formula, space group, system, experimental value, theory, remark, result
C10H12N2O8S2, P-1, at 2 GPa, -, r2SCAN+D3(BJ), -, lowest ω_opt(Γ) (< 0 if imaginary) 68.73 cm-1
MnCO3, "P2/c, no. 13", "spin spiral, turn angle 120°", "MnCO3 (calcite, R-3c): ordered moment 5 μB (for Mn)", HSE06 hybrid DFT, -, largest atomic spin magnetic moment 4.607 μ_B; energy relative to the ferromagnetically initialized state -7.799 meV per Mn atom
CrMn2I6, "C2/m, no. 12", +1% equibiaxial strain in (001), -, BEEF-vdW, -, volume per atom 37.7 Å³ per atom
Cr3AlN2, P63/mmc, -, -, SevenNet-l3i5 (machine-learned potential), -, elastic tensor component C44 48.87 GPa; Poisson's ratio (Voigt–Reuss–Hill average) 0.325; polycrystalline longitudinal elastic wave velocity v_l 5.602 km/s; transverse acoustic velocity v_T in polycrystalline form 2.856 km/s; Debye temperature Θ_D from the average sound velocity 431.4 K
Mo5Ge3, I4/mcm, +0.75% uniaxial strain along [001], "unstrained Mo5Ge3 (I4/mcm): band gap 0 eV (metallic, no gap)", r2SCAN+SOC, -, computed electronic band gap 0.00 eV
Fe3Co4Ni5, Pmm2, +0.5% biaxial strain in the (001) plane, -, PET-OMat-S (machine-learned potential), -, total energy per atom referenced to zero strain 0.339 meV atom⁻¹; mean biaxial stress (tension positive) 0.984 GPa
Au2AgCo2Zn2, "C2/m, no. 12", -, -, DFT (PBEsol), doubtful: it relaxed to a cell whose proportions differ from the given one's by over 8%, B_0 152 GPa
TmCd3, Pm-3m, -, TmCd3 (Cmcm): volume 22.60 Å³/atom (diffraction), r2SCAN meta-GGA, -, volume per atom 24.0 Å³ per atom